First-principles data

Crystal; Symmetry; Case; Theory; Remark; Result; measured
ScV2B6; P6/mmm, no. 191; P6/mmm ordered phase, 42% dissimilar pairs; DFT (PBEsol); -; bulk modulus 261 GPa; -
CsVCl3; P63/mmc, no. 194; -; DFT (PBEsol); doubtful: the run may have ended in a false, metastable or unconverged electronic or spin state; magnetic moment 0.45 μB per atom; -
MnS; R-3m, no. 166; -; DFT (PBEsol); -; magnetic moment 0.00 μB per atom; -
Ga2AlSb2P; Imm2, no. 44; -; SCAN+rVV10; -; volume 25.5 Å³ per atom; -
MgCl2; -; sheet, -0.5% biaxial strain in its plane; HSE06+BSE; -; "binding energy of the lowest direct exciton 1.839 eV; energy of the lowest bright exciton 5.677 eV"; -
Ru5Sn2Si; I4/mmm; -; DFT (PBEsol); doubtful; formation energy 0.00 eV per atom; -
NbMo2Si3C6; P3m1; -; PET-OMat-S (machine-learned potential); -; formation energy 0.18 eV per atom; -
PbZn7S7Se; P3m1, no. 156; -; HSE06 hybrid DFT; -; calculated band gap 1.15 eV; -
TaCoGe; P-43m, no. 215; -; r2SCAN meta-GGA; -; formation energy -0.07 eV per atom; -
RbCaVI2Cl4; C2; spins ferromagnetic; DFT-LDA; -; largest spin moment on one atom 1.789 μB; -
HgCN2; P21/c, no. 14; -; DFT-LDA; -; calculated band gap 2.08 eV; -
ordered C2Se0.5S2.5; Pc, no. 7; at 2 GPa; vdW-DF-cx; -; calculated band gap 0.69 eV; -
Hg2InGa4; C2/m, no. 12; -; PET-MAD-S 1.6 (machine-learned potential); without LO-TO splitting; highest zone-center phonon 201 cm⁻¹; -
BaNb5O8; P4/m; -; PET-OMAD-S (machine-learned potential); -; volume 12.7 Å³ per atom; -
C4H4N8O2; P21/c, no. 14; at 3 GPa; r²SCAN+D3(BJ); -; "lattice constant a 7.405 Å; lattice constant b 6.162 Å; lattice constant c 7.392 Å; density 2.071 g/cm³; mean distance to the nearest neighbour 1.168 Å; shortest distance from C to its first shell of neighbours 1.072 Å"; C4H4N8O2 (P21/c): a = 7.581, b = 6.325, c = 7.891 Å (single crystal, 153 K, single-crystal X-ray diffraction, on the paper's own axes)
HfTiZr2O2; Pm; Pm order with 46% unlike pairs; HSE06 hybrid DFT; -; calculated band gap 0.00 eV; -
V12Cr2SiGe; Fm-3, no. 202; -; DFT (PBEsol); -; density of states within about 0.4 eV of the Fermi level 0.973 states/eV per atom; -
WPt4Ir3; I4/mmm, no. 139; -; r2SCAN meta-GGA; -; formation energy -0.04 eV per atom; -
CH5NSe2; Pc, no. 7; at 4 GPa; HSEsol; -; calculated band gap 1.41 eV; -
ScIn3S6; R32; R32 order with 38% unlike pairs; PET-MAD-S 1.6 (machine-learned potential); -; volume 22.0 Å³ per atom; -
Ti4Mn2Rh4Au2Al3Ga; Fmm2; -; r2SCAN meta-GGA; -; volume 14.2 Å³ per atom; -
MgHg2ZnTe4; P-4m2, no. 115; +1% strain applied along the [001] axis; HSE06 hybrid DFT; -; volume 33.3 Å³ per atom; -
Nb2Hf2C3; R3m, no. 160; -; DFT (PBEsol); -; formation energy -0.76 eV per atom; -
Cs2MgSi; Cmcm; -; MACE-MPA-0 (machine-learned potential); -; formation energy 0.09 eV per atom; -
Ga2Al2NAs3; P-4m2, no. 115; -; DFT (PBEsol); -; "onset of strong absorption (10 per μm) 1.583 eV; reflectance at 589 nm 31.86 %; refractive index at 589 nm 3.409; extinction coefficient at 589 nm 0.757; refractive index at 193 nm 1.332; extinction coefficient at 193 nm 2.596"; -
KAg2PCl6; R3; -; SevenNet-0+D3(BJ) (machine-learned potential); doubtful: it relaxed to a cell whose proportions differ from the given one's by over 8%; "elastic constant C44 0.71 GPa; Poisson's ratio (Hill average) 0.410"; -
C8H22N2O20; P-1, no. 2; at 3 GPa; r²SCAN+D3(BJ); -; calculated smallest direct gap 3.463 eV; C8H22N2O20 (P-1) at ambient pressure: optical gap = 4.01 eV
C10H22MnN4O16P4; P-1, no. 2; -; rev-vdW-DF2+U; doubtful; electron effective mass 7.38 electron masses; -
TaCo4Ge5; P4/mmm, no. 123; -; r2SCAN meta-GGA; -; formation energy 0.11 eV per atom; -
CsRb2ReO4; P-421m, no. 113; -; r2SCAN meta-GGA; -; formation energy -1.81 eV per atom; -
Nb6Au7; R-3m; -; DFT (PBEsol); -; formation energy 0.07 eV per atom; -
ramsdellite TiO2; Pnma; +1.5% uniaxial strain along [010]; PET-OMAD-S (machine-learned potential); -; "energy relative to the unstrained cell 2.415 meV/atom; uniaxial stress, positive in tension 4.665 GPa"; -